Computed values

According to r2SCAN, NdY₂Ta₃O₁₂ (C2/c, No. 15) has an electronic permittivity of 4.30, a lowest optical vibration at Γ of 82 cm⁻¹ and a highest vibration at Γ, with the longitudinal shift of 827 cm⁻¹.
According to r2SCAN, HfTe₃O₈ (Ia-3, No. 206) has an electronic permittivity of 4.25, a lowest optical vibration at Γ of -60 cm⁻¹ and a highest vibration at Γ, with the longitudinal shift of 886 cm⁻¹.
According to r2SCAN, ordered Ba₀.₅Ca₀.₅O (R-3m, No. 166) has an electronic permittivity of 3.84, a lowest optical vibration at Γ of 99 cm⁻¹ and a highest vibration at Γ, with the longitudinal shift of 489 cm⁻¹.
At the r2SCAN level, BaTa2O6 (P63/mcm) shows an electronic permittivity of 3.70, a lowest optical vibration at Γ of 19 cm⁻¹ and a highest vibration at Γ, with the longitudinal shift of 774 cm⁻¹.
At the r2SCAN level, NdAlO3 (Imma) shows an electronic permittivity of 4.24, a lowest optical vibration at Γ of 52 cm⁻¹ and a highest vibration at Γ, with the longitudinal shift of 776 cm⁻¹.
At the r2SCAN level, monoclinic LaTaO₄ shows an electronic permittivity of 4.72, a lowest optical vibration at Γ of 30 cm⁻¹, a highest vibration at Γ, with the longitudinal shift of 866 cm⁻¹ and a mean frequency of the polar vibrations of 85 cm⁻¹. Measurements on it find an electronic permittivity of 4.63 (monoclinic P21/c, ceramic, 300 K, infrared reflectivity fit).
At the HSE06 level, BaBi₆O₄(PO₄)₄ (P-1, No. 2) shows an electronic permittivity of 3.88, a lowest optical vibration at Γ of 31 cm⁻¹ and a highest vibration at Γ, with the longitudinal shift of 1136 cm⁻¹.
At the HSE06 level, ZnInAlO₄ (Cmcm, No. 63) shows an electronic permittivity of 3.50, a lowest optical vibration at Γ of 83 cm⁻¹ and a highest vibration at Γ, with the longitudinal shift of 868 cm⁻¹.
According to r2SCAN, Ba₃ZnO₄ (R-3c, No. 167) has an electronic permittivity of 3.98, a lowest optical vibration at Γ of 60 cm⁻¹ and a highest vibration at Γ, with the longitudinal shift of 590 cm⁻¹.
According to r2SCAN, Pb2Al6SnSi6O24 (P-3) has an electronic permittivity of 2.92, a lowest optical vibration at Γ of 46 cm⁻¹ and a highest vibration at Γ, with the longitudinal shift of 1267 cm⁻¹.
According to r2SCAN, ZnSc₃InGa₄TiO₁₅ (C2, No. 5) has an electronic permittivity of 4.02 and a lowest optical vibration at Γ of 32 cm⁻¹.
At the r2SCAN level, Pb₃Zr₂TiO₉ (P3m1, No. 156) shows an electronic permittivity of 5.89, a lowest optical vibration at Γ of 29 cm⁻¹ and a highest vibration at Γ, with the longitudinal shift of 795 cm⁻¹.
According to r2SCAN, BiScO₃ (R-3, No. 148) has an electronic permittivity of 4.37, a lowest optical vibration at Γ of 106 cm⁻¹ and a highest vibration at Γ, with the longitudinal shift of 709 cm⁻¹.
According to HSE06, GaTaO4 (C2/m) has an electronic permittivity of 3.74, a lowest optical vibration at Γ of 88 cm⁻¹ and a highest vibration at Γ, with the longitudinal shift of 1045 cm⁻¹.
According to r2SCAN+U, Tl2WO4 (P-1) has an electronic permittivity of 5.05, a lowest optical vibration at Γ of 33 cm⁻¹ and a highest vibration at Γ, with the longitudinal shift of 861 cm⁻¹.
According to HSE06, Mg₃Al₄O₉ (P-1, No. 2) has an electronic permittivity of 2.88, a lowest optical vibration at Γ of 107 cm⁻¹ and a highest vibration at Γ, with the longitudinal shift of 854 cm⁻¹.